First-principles data

Calculations on Cu$_{2}$GaAlO$_{4}$ in P-3m1 (+2% strain applied along the [0001] axis) with GW (G0W0@PBE) yield a theoretical band gap of 2.36 eV. Experimentally, unstrained CuAl0.5Ga0.5O2 (alloy, R-3m) has a band gap of 2.84 eV (optical absorption).
With DFT (PBEsol), we obtain for Ru6Ir in P-3m1 (+1.6% biaxial strain in the (10-10) plane, other dimensions held) a theoretical band gap of 0.00 eV.
Calculations on Sb$_{3}$Al$_{3}$PAs$_{5}$ in P3m1 with DFT (PBEsol) yield a theoretical band gap of 0.00 eV.
Calculations on C in Fd-3m with DFT (PBEsol) yield a theoretical band gap of 4.00 eV. Experimentally, it has a band gap of 5.6 eV (diamond, 300 K).
Calculations on Sn$_{2}$InTaO$_{6}$ in P4/mmm (cell parameters taken from Pb$_{2}$InTaO$_{6}$) with r2SCAN+rVV10 yield a theoretical band gap of 1.94 eV.
Calculations on TeF4 in P212121 (+3% shear strain between [001] and [010]) with PBEsol+D3(BJ) yield a theoretical band gap of 3.75 eV.
With GW (G0W0@PBE), we obtain for ordered Mg$_{0.5}$Zn$_{0.5}$O in R-3m a theoretical band gap of 4.53 eV. When Mg0.5Zn0.5O (alloy) is measured, the band gap is 4.5 eV (film, metastable solid solution).
With r2SCAN meta-GGA, we obtain for Co$_{4}$HfZrSi$_{4}$ in C2/m (under biaxial strain of +1% in the (010) plane) a theoretical band gap of 0.00 eV.
With optB86b-vdW, we obtain for hexagonal-diamond Ge in P63/mmc (-2.4% biaxial strain in the (10-10) plane) a theoretical band gap of 0.00 eV.
With DFT (PBEsol), we obtain for YScAlN$_{3}$ in Imm2 a theoretical band gap of 0.46 eV.
With PW91, we obtain for LaLuO$_{3}$ in P3m1 a theoretical band gap of 4.11 eV. In the lab, LaLuO3 (Pnma) shows an optical gap of 5.6 eV (at an unstated temperature, on a single crystal).
With HSE06+D3(BJ), we obtain for TiSiC$_{2}$ in R3m (-0.8% strain applied along the [11-20] axis) (remark: doubtful: the k-points may have missed a band edge, or a crossing of bands) a theoretical band gap of 1.99 eV.
Calculations on Cs$_{2}$LiScCl$_{6}$ in R-3m with HSE06 hybrid DFT yield a theoretical band gap of 5.51 eV.
Calculations on ordered GeS$_{1.5}$Se$_{0.5}$ in P3m1 (cell parameters taken from Ti$_{2}$S$_{3}$Se) with r2SCAN meta-GGA yield a theoretical band gap of 0.00 eV.
With HSE06 hybrid DFT, we obtain for MgMnSeTe in Pm a theoretical band gap of 0.77 eV.
With DFT (PBEsol), we obtain for Ga$_{2}$TiO$_{5}$ in C2/c a theoretical band gap of 2.31 eV.
Calculations on ThIrZn in P-62m with LAK yield a theoretical band gap of 0.00 eV.
With mBJ, we obtain for PbO in P4/nmm a theoretical band gap of 2.35 eV. As measured, it has a band gap of 1.9 eV (litharge (α, tetragonal)).
With HSE06 hybrid DFT, we obtain for CsRbAgAsCl6 in F-43m (on the lattice of CsRbAgSbCl6) a theoretical band gap of 2.29 eV.
With DFT (PBE), we obtain for a two-dimensional structure of HfSnN$_{2}$Cl$_{2}$ a theoretical band gap of 2.14 eV.
With DFT-LDA, we obtain for rock-salt CsCl in Fm-3m a theoretical band gap of 4.72 eV. Experiment gives CsCl (Pm-3m) a band gap of 8.3 eV.
With GW (G0W0@PBE), we obtain for w-BN in P63mc (+0.5% biaxial strain in the (10-10) plane) a theoretical band gap of 6.79 eV. In the lab, unstrained BN (hexagonal, P63/mmc) shows a band gap of 6.4 eV (approximate).
With r2SCAN meta-GGA, we obtain for TaVO$_{5}$ in I4mm a theoretical band gap of 0.44 eV.
With rev-vdW-DF2, we obtain for HgF in F-43m a theoretical band gap of 0.00 eV.
With DFT (PBE), we obtain for Tl$_{3}$AsSe$_{2}$S in Cm (uniaxial [001] strain of +1.6%, laterally clamped) a theoretical band gap of 0.98 eV.
Calculations on SI$_{2}$ in P4$_{2}$/mnm (cell parameters taken from SeI$_{2}$) with PBE0 yield a theoretical band gap of 2.36 eV.
Calculations on YIn$_{2}$AlO$_{6}$ in R3 (cell parameters taken from ScIn$_{2}$AlO$_{6}$) with B3LYP yield a theoretical band gap of 4.90 eV.
With DFT-LDA, we obtain for Mg$_{2}$Co$_{3}$Ni$_{3}$C$_{2}$ in P-4m2 a theoretical band gap of 0.00 eV.
With DFT (PBE), we obtain for IrAgGa$_{6}$ in P-6m2 a theoretical band gap of 0.00 eV.
Calculations on β-SbO$_{2}$ in C2/c (uniaxial [100] strain of +3%, laterally clamped) with DFT (PBEsol) yield a theoretical band gap of 2.14 eV. Measurements on unstrained SbO2 (phase not stated) find an optical gap of 2.95 eV (UV spectroscopy).
Calculations on a two-dimensional structure of MoVTe$_{4}$ with DFT (PBE) (remark: doubtful) yield a theoretical band gap of 0.00 eV.
With DFT-LDA, we obtain for CoCuAl in F-43m (under biaxial strain of +1.5% in the (111) plane) a theoretical band gap of 0.00 eV.